{"formula": "Al2CaSi2", "sg": "P-3m1", "xc": "SCAN", "average volume per atom [Å³ per atom]": 21.0, "expt.": "volume 21.11 Å³/atom (diffraction)"}
{"formula": "Sn3Ge2Si", "sg": "P3m1", "xc": "GGA-PBE", "average volume per atom [Å³ per atom]": 29.4}
{"formula": "Br5Cs3Mg", "sg": "I4/mcm", "xc": "r²SCAN", "average volume per atom [Å³ per atom]": 40.5}
{"formula": "ordered LiTa0.5Nb0.5O3", "sg": "R3", "case": "at 2.5 GPa", "xc": "GGA-PBE", "average volume per atom [Å³ per atom]": 11.2}
{"formula": "ClO4Tl", "sg": "F-43m", "case": "+2.25% biaxial strain in the (110) plane", "xc": "SevenNet-l3i5 (machine-learned potential)", "average volume per atom [Å³ per atom]": 20.1, "expt.": "unstrained ClO4Tl (F-43m): volume 18.36 Å³/atom (diffraction)"}
{"formula": "MnTe", "sg": "P63/mmc", "case": "+2% biaxial strain in the (11-20) plane", "xc": "GGA-PBEsol", "average volume per atom [Å³ per atom]": 21.7, "expt.": "unstrained MnTe (Fm-3m): volume 26.73 Å³/atom (diffraction)"}
{"formula": "AsGa2InSb2", "sg": "Cm", "case": "+1.6% uniaxial strain along [100]", "xc": "GGA-PBEsol", "average volume per atom [Å³ per atom]": 28.7}
{"formula": "ordered W0.5Mo0.5N", "sg": "P63/mmc", "case": "+0.75% biaxial strain in the (0001) plane", "xc": "PET-OMat-S (machine-learned potential)", "average volume per atom [Å³ per atom]": 10.3}
{"formula": "B27 SiTi", "xc": "GGA-PBEsol", "average volume per atom [Å³ per atom]": 14.5}
{"formula": "ordered SnGe1.5Si0.5N4", "sg": "Cm", "case": "+1.5% biaxial strain in the (001) plane", "xc": "r²SCAN", "average volume per atom [Å³ per atom]": 11.0}
{"formula": "cuprite (Cu2O)", "xc": "MACE-MPA-0 (machine-learned potential)", "average volume per atom [Å³ per atom]": 13.2, "expt.": "volume 12.97 Å³/atom (diffraction)"}
{"formula": "ClCu2H3O3", "sg": "R-3m", "xc": "SevenNet-l3i5 (machine-learned potential)", "average volume per atom [Å³ per atom]": 10.8, "expt.": "volume 10.50 Å³/atom (diffraction)"}